{"formula": "trigonal NaAgCdSeS", "sg": "#156", "case": "+3% [1-100] uniaxial strain, lateral dimensions fixed", "xc": "r²SCAN", "remark": "doubtful: the gap is so narrow that the bands may be crossed or inverted", "calculated direct gap Eg,dir [eV]": 0.087}
{"formula": "orthorhombic In2GaAlN4", "sg": "#38", "xc": "B3PW91", "calculated direct gap Eg,dir [eV]": 2.191, "median photon energy of the optical transitions [eV]": 8.116}
{"formula": "MgCd5S5Se", "sg": "P3m1", "xc": "GGA-PBEsol", "calculated direct gap Eg,dir [eV]": 0.848}
{"formula": "scheelite-type CaMoO4", "sg": "I41/a", "case": "at 6 GPa", "xc": "GGA-PBEsol", "calculated direct gap Eg,dir [eV]": 3.316, "experiment": "CaMoO4 (I41/a) at ambient pressure: band gap = 3.87 eV (powder, optical band gap)"}
{"formula": "trigonal MgZnO2", "sg": "#156", "case": "+1.5% [11-20] uniaxial strain", "xc": "r²SCAN", "calculated direct gap Eg,dir [eV]": 2.267, "experiment": "MgZnO2 (alloy, P63mc): band gap = 4.5 eV (film)"}
{"formula": "InGeS3", "sg": "C2/m", "xc": "GW (G0W0 from HSE06)", "calculated direct gap Eg,dir [eV]": 2.421}
{"formula": "triclinic SrNS4", "sg": "#2", "xc": "r²SCAN", "calculated direct gap Eg,dir [eV]": 0.685}
{"formula": "triclinic CH3N3O2Se", "sg": "#2", "xc": "DFT-LDA", "calculated direct gap Eg,dir [eV]": 3.473}
{"formula": "AuIn2AsS2", "sg": "I-4m2", "xc": "B3LYP", "calculated direct gap Eg,dir [eV]": 0.256}
{"formula": "tetragonal Mg3Sn2ZnO6", "sg": "#99", "xc": "r²SCAN+D3(BJ)", "calculated direct gap Eg,dir [eV]": 2.254}
{"formula": "HfO2", "sg": "Pa-3", "xc": "evGW@r²SCAN", "calculated direct gap Eg,dir [eV]": 6.715, "median photon energy of the optical transitions [eV]": 11.42, "experiment": "HfO2 (monoclinic, P21/c): smallest direct gap = 5.61 eV (powder, 300 K, diffuse reflectance)"}
{"formula": "half-Heusler TiNiPb", "sg": "F-43m", "xc": "SCAN+rVV10", "calculated direct gap Eg,dir [eV]": 1.294}